## chalcopyrite CGSe
PET-OMAD-S (machine-learned potential) results
atomic volume: 21.5 Å3/atom
experimental value: volume 21.76 Å³/atom (293 K, diffraction)

## Pt4GeSi (P-6m2), at 2.5 GPa
PET-OMAD-S (machine-learned potential) results
atomic volume: 14.7 Å3/atom